Computed values

[HSE06 on r2SCAN+rVV10 geometries] isolated slab with 6 metal-atom layers built from bulk P21/c Hf₀.₅Zr₀.₅O₂ in the (001) orientation, alternating planes of hafnium and zirconium, 2 by 1 cell, pristine surfaces (remark: not checked against measurements; the k-mesh can miss a band edge): ionization energy of the surface with the higher vacuum level = 8.57 eV, ionization energy (IE) on the side with the lower vacuum energy = 8.04 eV, electron affinity (EA) at the higher-vacuum-level face = 3.39 eV, EA (lower-vacuum-level face) = 2.86 eV, theoretical band-gap energy (counting any surface states) = 5.18 eV
[r2SCAN+rVV10] Mo(110) bearing 3.6 terrace I per nm², etch step *MoI3 + *I → MoI4(g) (the Mo is an adatom, and takes I from the terrace), 1.12 nm² supercell: Bader charge of the reacting I atom in the activated complex = -0.43 e
[LDA on PBEsol geometries] Ta₂N (ditantalum nitride) [No. 164], H randomly substituted for N, 9% of N sites, equivalent to 3.0 per 100 total lattice sites: electronic density of states at the Fermi energy, N(E_F) = 0.41 states/(eV atom)
[DFT (r2SCAN)] amorphous In-Ga mixed oxide with a molar In-to-Ga ratio of 1:2, In atom (bonded to 5 O and 1 H; to 6 O without the defect; 1.87 Å from the defect) at interstitial H (charge -1; as H on metal; nearest metals Ga at 1.8 Å, In at 1.9 Å, In at 2.7 Å, Ga at 2.9 Å and Ga at 3.4 Å) (remark: not checked against measurements; a learned potential made the glass; usually not the lowest form at this charge; without the cell's charged background, about 0.2 eV higher per unit of positive charge; with the core hole its sign may differ): initial-state In 1s core-level binding energy shift relative to the In average in the defect-free film = 0.46 eV, initial-state In 1s core-level binding energy shift relative to the same atom in the defect-free structure = -0.06 eV
[transition-state theory on r2SCAN+rVV10] amorphous Si₃N₄ surface with 4.3 NH₂ nm⁻² and 4.3 NH nm⁻², bis(ethylcyclopentadienyl)ruthenium adsorbed on a full inhibitor layer of hexafluoroacetylacetone (enol) (bound by Hhfac + NH2* → C5HO2F6* + NH3; 1.7 per nm²), less one molecule per cell,, A = 1.16 nm², P = 10 Pa (remark: not checked against measurements; one patch of a glass that a learned potential made; the slab has a lower form; with estimated vibrations): log10(θ) at adsorption-desorption equilibrium for the intact molecule, 250 °C, reactions ignored = -3.3
[r2SCAN + Landauer transport] Σ19 (116)[1-10] symmetric tilt grain boundary in CsCl-type IrAl (remark: this method missed its lab check on pure metals' clean boundaries; may not be converged): area-specific resistance = 5.23 fΩ m², average probability of electron reflection = 62.5 %, Landauer conductance divided by cross-sectional area = 0.1195 ×10¹⁵ S/m²
[r2SCAN+rVV10] a vacancy of O at the head-to-tail 90° domain wall on (011) in polar orthorhombic (Pca21) HfO2, a twin that exchanges b and c, by the operation (a,c,b), charge 0, defect at (0.25, 0.75, 0.75) of the non-polar parent's cell, 3-fold O site, one defect per 74 Å² of wall, wall moving with oxygen staying in its cation tetrahedron (remark: not checked against measurements): DW migration barrier, defect-free, same wall area = 0.069 eV
[DFT-PBEsol] hexagonal rhenium diboride, structure optimized with r2SCAN: ballistic conductance per unit area across the (0001) plane = 0.907 ×10¹⁵ S/m², ballistic conductance per unit area across the (101̄0) plane = 0.473 ×10¹⁵ S/m², ballistic conductance per unit area across the (112̄0) plane = 0.465 ×10¹⁵ S/m², ballistic conductance per unit area across the (101̄1) plane = 0.585 ×10¹⁵ S/m²
[DFT (r2SCAN)] amorphous Ga-Zn oxide (Ga:Zn = 1:5), O atom (bonded to 1 Ga and 2 Zn; 3.26 Å from the defect) at an O vacancy (charge 0; the missing O was bonded to 4 Zn; nearest metals Zn at 1.4 Å, Zn at 1.9 Å, Zn at 1.9 Å, Ga at 3.3 Å and Zn at 3.5 Å) (remark: such values missed their lab check; a learned potential made the glass): oxygen-17 quadrupolar coupling C_Q = 5.17 MHz, quadrupole asymmetry parameter η = 0.37
[r2SCAN+rVV10] 5-coordinate surface site on α-AlF₃(011̄2), reaction Al* + 3 F* + HI(g) → Al vacancy + AlF2I(g) + HF(g) at a top Al atom (originally bonded to 5 F), 1.92 nm² supercell (remark: this method missed its lab check on which materials etch): overall reaction energy per atom removed = 6.01 eV
[DFT-PBEsol] Y-Cd compound YCd₃ [No. 225]: length of lattice vector a = 7.047 Å; vs experiment: a = 7.412 Å (diffraction)
[transition-state theory on PBE0-D3(BJ) on r2SCAN+rVV10 geometries] amorphous silicon oxycarbide with 9% C and no H (modelled as Si42C10O64), one HCl molecule (remark: not checked against measurements; the glass is a bond-switching model; for the intact gas, which may also react with the glass; uncertain by an order of magnitude or more; a real film may be far more permeable; in some cells the top is approximate, as no saddle converged): median log10 gas permeability over 5 cells (mol·m⁻¹·s⁻¹·Pa⁻¹, dilute limit, 200 °C) = -23.2, median log10 gas permeability over 5 cells (mol·m⁻¹·s⁻¹·Pa⁻¹, dilute limit, 400 °C) = -21.0, median log10 gas permeability over 5 cells (mol·m⁻¹·s⁻¹·Pa⁻¹, dilute limit, 900 °C) = -18.7